First-principles data

MgSn2As2 (No. 36) by MACE-MPA-0 (machine-learned potential) → volume 26 Å³ per atom
TaSiC2 (No. 186) by SCAN → volume 12 Å³ per atom
Hf2ZrTiO8 (No. 121) by HSE06 → volume 11 Å³ per atom
Zr4Nb4AlGa3 (No. 38) by PBEsol → volume 19 Å³ per atom
Mg3ZrIr4 (No. 229) by PET-OMat-S (machine-learned potential) → volume 16 Å³ per atom
TaNb2N3 (No. 190) by OFR2 → volume 11 Å³ per atom
TaIrPtNi (No. 47) by rMS-RPBEl → volume 14 Å³ per atom
KAsF6 (No. 148), uniaxial strain ε = -1.5% along [0001] by LDA → volume 12 Å³ per atom; vs lab value: unstrained KAsF6 (R-3): volume = 14.17 Å³/atom (291 K, diffraction)
CuAgAl10 (No. 12) by PBEsol → volume 16 Å³ per atom
SbGaSSe2 (No. 160) by optB88-vdW → volume 26 Å³ per atom
Cs6Ag3AuI2 (No. 107) by MACE-MPA-0+D3(BJ) (machine-learned potential) → volume 43 Å³ per atom
SrCdAsI (No. 166) by r2SCAN+D3(BJ) → volume 32 Å³ per atom
PtRh2Zn (No. 65) by vdW-DF2 → volume 16 Å³ per atom
Sn3S4Se2 (No. 12), uniaxial strain ε = -3% along [010] by r2SCAN+D3(BJ) → volume 24 Å³ per atom
Sc2NiAl (P4/mmm) by AM05 → volume 17 Å³ per atom
HP-Bi2O3, +1.6% isotropic strain within the (0001) plane by PET-OMat-S (machine-learned potential) → volume 17 Å³ per atom; vs lab value: unstrained Bi2O3 (P-421c): volume = 16.88 Å³/atom (diffraction)
C2HgN2S2 (No. 12), at a pressure of 1.5 GPa by HSE06+D3 → volume 19 Å³ per atom; vs lab value: C2HgN2S2 (C2/m) at ambient pressure: volume = 20.12 Å³/atom (diffraction)
Ba2AuSi (No. 160) by PET-OMAD-S (machine-learned potential) → volume 38 Å³ per atom
Li2TeI6 (No. 162) by LDA → volume 32 Å³ per atom
YAu2Al (No. 225) by SCAN → volume 19 Å³ per atom
NbPt2 (No. 71) by HSE06 → volume 16 Å³ per atom; vs lab value: volume = 15.60 Å³/atom (diffraction)
InPS3 (No. 71) by r2SCAN+SOC → volume 25 Å³ per atom
BiSbTe3 (P2/m) by rVV10 → volume 35 Å³ per atom
ScCoC2 (No. 38) by PBEsol → volume 10 Å³ per atom
NaHSe (No. 11) by PBEsol → volume 19 Å³ per atom
Ba3Au2Zn2As4 (No. 164), uniaxial strain ε = +3% along [1-100] by HSE06 → volume 27 Å³ per atom
Ba2ScAsS3O3 (No. 42) by vdW-DF2 → volume 21 Å³ per atom
Heusler ScPt2In by TPSS → volume 18 Å³ per atom
B3P2Sb (No. 156), -0.5% isotropic strain within the (0001) plane by PET-OMat-S (machine-learned potential) → volume 14 Å³ per atom
MgInAlTe4 (I-4) by PBEsol → volume 33 Å³ per atom
NbZr3 (No. 25) by PET-OMAD-S (machine-learned potential) → volume 21 Å³ per atom
Y2SiMoO8 (I-4), +2.4% biaxial strain in the (001) plane by SevenNet-0+D3(BJ) (machine-learned potential) → volume 12 Å³ per atom